Crystal  Symmetry  Case  Method  Remark  Result  observed
MoSnSi  P3212  Bi substituting for Sn, 1 in 9  GGA-PBE  -  theoretical occupied-unoccupied gap 0.000 eV  -
Al8MoTi3  Imm2  -  GGA-PBEsol  -  unit-cell parameter a 3.909 Å; unit-cell parameter b 3.916 Å; lattice constant c 24.09 Å  -
O2Si  -  (0001) slab, thickness: approx. 9 Å  GGA-PBEsol  -  valence band maximum below the vacuum level 8.37 eV  -
C2SiW  P3m1  neutral V_W center (site 2 of 2), supercell of 32 atoms  GGA-PBEsol  -  average outward movement of the atoms coordinating the defect site 0.098 Å; largest displacement of a host atom 0.161 Å  -
AlAs3Ga3P  Cm  (010) facet, 6.0 Å thick film  r²SCAN  -  specific surface energy 0.84 J m-2  -
ordered GaSe0.125S0.875  -  2D slab  PET-MAD-S 1.6 (machine-learned potential)  doubtful: the cell and its end members may not have kept one structure  mixing energy relative to isostructural GaS and GaSe sheets 3.160 meV per atom  -
YLuO3  R3c  -  GGA-PBEsol  -  bulk modulus 153 GPa  -
ordered Mg0.5Zn0.5O  P3m1  neutral Li_i center, in-plane strain: +1.5% biaxial, plane: (0001), cell size: 36 atoms, μi = μi(pure element)  DFT-LDA  -  defect formation enthalpy ΔHf 0.38 eV  -
ZrTiN2  P4/mmm  neutral N vacancy (next to 4 Ti and 2 Zr), 32-atom cell  GGA-PBE  -  average outward movement of the atoms coordinating the defect site 0.120 Å; largest displacement of a host atom 0.156 Å  -
zinc-blende CdS  F-43m  (110) surface, 18.8 Å film  GGA-PBE  -  electron affinity 4.66 eV  CdS (P63mc): electron affinity 4.8 eV (single crystal, photoemission)
NbO8Ru3  Cmmm  -  GGA-PBE  -  average DOS within approximately ±0.4 eV of the Fermi level 0.545 states/eV per atom  -
HfNbS6Sn  P3m1  Ta_Hf center, 1 of 4 replaced  r2SCAN+D3(BJ)  -  unit-cell parameter a 3.534 Å; lattice constant c 17.67 Å; avg. dopant–NN distance (6 neighbors) 2.471 Å; atomic volume change ΔΩ/Ω0 -1.429 %  -
bcc Ta  -  (111) facet, 4.7 Å thick film  GGA-PBE  doubtful: it includes the strain energy of another functional's geometry  specific surface energy 2.77 J m-2  Ta (Im-3m): mean surface energy 2.5 J/m² (solid at melting point)
Nb2AsP  Imm2  -  r2SCAN+D3(BJ)-ATM  -  volume 16.6 A^3/atom  -
CoAg  P-6m2  -  RPBE  -  aggregate compressional wave velocity VP 4.286 km/s; speed of sound (shear waves, polycrystal) 2.140 km/s; θD^el 288.2 K  -
GeSb2Se2Te2  R-3m  (10-11) facet, 7.1 Å thick film  r²SCAN  -  WF 4.67 eV  -
Na3As-type Li3P  -  (10-10) facet, 3.6 Å thick film  HSE  -  electron affinity 2.00 eV  -
PtS2SnTe2  Cm  -  GGA-PBEsol  -  unit-cell parameter a 13.12 Å; unit-cell parameter b 7.571 Å; lattice constant c 7.759 Å  -
Al6C3N2  R-3m  Cl substituting for N, 1 in 6  WC  doubtful: it includes the strain energy of another functional's geometry  ΔE_sub 3.70 eV  -
As3Ga6PSb2  P3m1  neutral V_Ga center (site 2 of 6), 36-atom supercell, elemental reference states  PET-OMat-S (machine-learned potential)  -  defect formation enthalpy ΔHf 1.41 eV  -
MoN2V  P-3m1  (10-10) facet, 4.8 Å thick film  r²SCAN  -  average DOS within approximately ±0.2 eV of the Fermi level 0.474 states/eV per atom  -
Al2AsPO8  I-4  neutral Al vacancy, 24-atom cell, from the pure elements  GGA-PBEsol  -  defect formation enthalpy ΔHf 13.42 eV  -
zincblende Si0.5Ge0.5  -  -  WC  -  volume 21.4 A^3/atom  -
Ge  P63/mmc  (10-10) facet, 10.3 Å thick film  vdW-DF2  doubtful: the cells may differ in a second way, such as a distortion that only some of them made, so their differences needn't come from the stated change  WF 4.15 eV  Ge (diamond, Fd-3m): work function 4.8 eV